First-principles data

Task: estimate the HSEsol result for Rb2Hg2Te3 in I4/mmm, #139 (NM calculation).
Answer: formation energy from the elements -0.48 eV atom⁻¹

Task: estimate the hybrid DFT (HSE06) result for 2H delafossite AuAlO2.
Answer: theoretical band gap 1.78 eV

Q: What does r²SCAN+rVV10 give for CsKCuSb in Cmcm?
A: The formation energy from the elements is -0.42 eV atom⁻¹.

Q: What does r²SCAN+U give for Li3UO4 in I4/mmm?
A: The theoretical minimum direct band gap is 2.32 eV.

Q: What does DFT (r2SCAN) give for RhNbO4 in P2_1, #4?
A: The density is 6.41 g cm⁻³, the energy above the convex hull of competing phases is 9 meV atom⁻¹ and the E_coh per atom is 5.93 eV atom⁻¹.

Q: What does DFT (r2SCAN) give for Th2BeSiC in R3m (no spin)?
A: The density is 8.87 g cm⁻³, the E_coh per atom is 6.16 eV atom⁻¹ and the D(EF) is 0.26 per eV per atom.

Q: What does r²SCAN+rVV10 give for GeSb2O6 in P312, #149?
A: The formation energy from the elements is -1.58 eV atom⁻¹.

Task: estimate the DFT (r2SCAN) result for LiYSe2 in R-3m, #166.
Answer: theoretical band gap 2.00 eV

Q: What does DFT (r2SCAN) give for NaReN2 in P6_3/mmc, #194?
A: The density is 9.44 g cm⁻³ and the E_coh per atom is 5.04 eV atom⁻¹.

Task: estimate the r²SCAN+rVV10 result for Li2MnN2H2 in Ima2, #46.
Answer: site magnetic moment (max.) 3.59 μ_B, saturation magnetic polarisation Js 0.00 T and min(E_non-FM) − EFM -498.1 meV per magnetic atom

Q: What does r²SCAN+U give for TiTaO4 in C2, #5?
A: The site magnetic moment (max.) is 0.68 μ_B.

Task: estimate the DFT (PBE) result for FeZn2 in P4/mmm.
Answer: mean atomic volume 15.9 Å3/atom

Task: estimate the DFT (r2SCAN) result for perovskite rubidium manganese trifluoride.
Answer: formation energy from the elements -3.00 eV atom⁻¹

Q: What does DFT (r2SCAN) give for NbRe2 in I4/mmm, #139?
A: The total magnetic moment per atom is 0.00 μB per atom.

Task: estimate the G0W0 from r²SCAN result for LiAsSe2 in Cc, #9.
Answer: minimum over k of Ec(k) − Ev(k) in r2SCAN-based G0W0 1.37 eV and minimum direct gap minus fundamental gap from G0W0 on top of r2SCAN 0.07 eV
Experiment gives it a band gap of 1.11 eV (powder).

Q: What does DFT (r2SCAN) give for Mg2FeIr5B2 in P4/mbm, #127?
A: The site magnetic moment (max.) is 3.26 μ_B, the saturation magnetic polarisation Js is 0.00 T, the Fermi-level spin polarization magnitude is 0.0 % and the min(E_non-FM) − EFM is -26 meV per magnetic atom.